With r2SCAN, we obtain for neutral V_{As} in Zr5Bi3As (P63/mcm) (36-atom supercell, elemental reference states) (remark: doubtful: it includes the strain energy of another functional's geometry) a formation energy of 1.40 eV.
Calculations on the (100) surface of FeCoPd (I4mm) (4.3 Å film) with PBEsol yield a calculated band gap of 0.00 eV.
Calculations on a neutral Ge vacancy in GeSi2C2Sn (P3m1) (24-atom cell, from the pure elements) with PBEsol yield a formation energy of 0.22 eV.
With PBEsol, we obtain for neutral Br_{i} in CaH12O6Br2 (P321) (42-atom simulation cell) a calculated widest gap near the Fermi level of 2.964 eV and a calculated gap between filled and empty levels of 0.499 eV.
Calculations on the (11-20) facet of Al2GaAs3 (P3m1) (6.0 Å thick) with PBEsol yield a mean distance to the nearest neighbour of 2.451 Å, a distance between the film's outermost nuclei of 4.511 Å and a shortest distance between two atoms of 2.434 Å.
With rev-vdW-DF2, we obtain for the (100) facet of Rb2PdTe2 (Immm) (5.9 Å thick) a work function of 3.19 eV.
With PBE, we obtain for Cu substituting for Ni in Ni2AgSn (Fm-3m) (1 in 16) a substitution energy of 0.21 eV.
With optB86b-vdW, we obtain for neutral Nb_{Ti} in TiTaNbC3 (P3m1) (24-atom simulation cell) a density of states within about 0.4 eV of the Fermi level of 0.345 states/eV per atom.
Calculations on a neutral Al-on-As antisite (site 1 of 6) in In5AlAs6 (P1) (36-atom cell) with PBEsol yield a calculated gap between filled and empty levels of 0.000 eV.
Calculations on neutral V_{Hf} in hafnium silicate (HfSiO4) (F-43m) (24-atom simulation cell) with HSE06@PBE yield a calculated gap between filled and empty levels of 3.008 eV, a net spin moment of the cell of 4 μB and a largest spin moment on one atom of 0.482 μB.
Calculations on HfSSe (P2/m) with r²SCAN+D3(BJ) yield a lattice constant a of 6.071 Å, a lattice constant b of 3.682 Å, a lattice constant c of 6.367 Å, a density of 6.757 g/cm³, a mean distance to the nearest neighbour of 2.577 Å and a β of the conventional cell of 91.22 °.
Calculations on Ag substituting for Li in LiPdAl2 (Fm-3m) (1 in 8) with r2SCAN (remark: doubtful) yield a substitution energy of 1.09 eV.
With PET-OMat-S (machine-learned potential), we obtain for Ni_{Co} in cubic Laves phase TaCo2 (substituted fraction x = 1/16) a substitution energy of -0.03 eV.
With PW91, we obtain for BeNi3Al2 (Cmmm) (remark: doubtful: it includes the strain energy of another functional's geometry) a formation energy of -0.57 eV per atom.
With PBE, we obtain for neutral V_{S} (site 4 of 8) in Al4GeSiS10 (Pmn21) (32-atom supercell, elemental reference states) a formation energy of 0.68 eV.
With PBE, we obtain for the (010) facet of titanium monosilicide (TiSi) (Cmmm) (10.5 Å thick) a density of states within about 0.2 eV of the Fermi level of 0.721 states/eV per atom.
With PBE, we obtain for a free-standing 2D crystal of Hf2TiSe6 (R-3) (1 layer thick) an electron affinity of 5.19 eV.
With PBE+D3(BJ), we obtain for the (11-20) surface of MgZn2O3 (P3m1) (6.5 Å film) an ionization energy of 5.77 eV.
With PBE, we obtain for neutral As_{Ga} in GaAlAsSb (Pmm2) (32-atom supercell, elemental reference states) a formation energy of 1.35 eV.
Calculations on the (11-20) surface of NbGaC2 (P-3m1) (7.0 Å film) with PBEsol yield a surface energy of 1.89 J/m².
In the lab, Zr2Ni (I4/mcm) shows a formation enthalpy of -93.61 kJ/mol (298 K, direct synthesis calorimetry). With LDA, we obtain for C16 Zr2Ni (remark: doubtful: it includes the strain energy of another functional's geometry) a formation energy of -0.34 eV per atom.
Calculations on the (010) facet of TiPdSi2 (Pmc21) (14.3 Å thick) with PBEsol yield a mean distance to the nearest neighbour of 2.426 Å, a distance between the film's outermost nuclei of 13.57 Å and a shortest distance between two atoms of 2.353 Å.
With LDA, we obtain for ordered Na2Se0.5S2.5 (Cm) (remark: doubtful) a hole mass (harmonic mean over directions) of 1.173 m_e.
With PBE, we obtain for Cd_{Al} (12-fold site) in IrCuAl2 (Cmme) ((010) biaxial strain ε∥ = +1.2% (ordered-cell indexing), 1 of 16 sublattice sites) a density of states within about 0.4 eV of the Fermi level of 0.088 states/eV per atom.
With PBE+D3, we obtain for Sb_{Si} in alpha-cristobalite silica (substituted fraction x = 1/8) a net spin moment of the cell of 1 μB and a largest spin moment on one atom of 0.490 μB.
With PET-OMAD-S (machine-learned potential), we obtain for the (100) facet of HgZn2Se3 (Imm2) (6.1 Å thick) a surface energy of 0.34 J/m².
With PBEsol, we obtain for Li2Pd3Pt9Cd2 (Fmm2) a volume of 14.8 Å³ per atom.
Calculations on the (111) facet of L12 MnPt3 (Pm-3m) (15.6 Å thick) with r2SCAN yield a magnetic moment of 1.16 μB per atom.
Calculations on a (110) film of GaAs (about 8 Å thick, with N for the outermost As) with PBE yield an electron affinity of 4.90 eV.
With HSE06@PBE, we obtain for the (11-20) surface of Cd2SSe (P3m1) (4.2 Å film) a calculated smallest direct gap of 3.123 eV.
With HSE06@PBE, we obtain for a sheet of GaSe a calculated widest gap near the Fermi level of 2.583 eV and a calculated gap between filled and empty levels of 2.583 eV.
Calculations on Ba4Sn2TiRuO12 (I4/mmm) with PBEsol yield a density of 6.976 g/cm³, a mean distance to the nearest neighbour of 2.168 Å, a lattice constant a of 5.742 Å, a lattice constant c of 16.29 Å, a mean distance from Ti to its 6 nearest neighbours of 1.998 Å and a mean distance from Ru to its 6 nearest neighbours of 2.022 Å.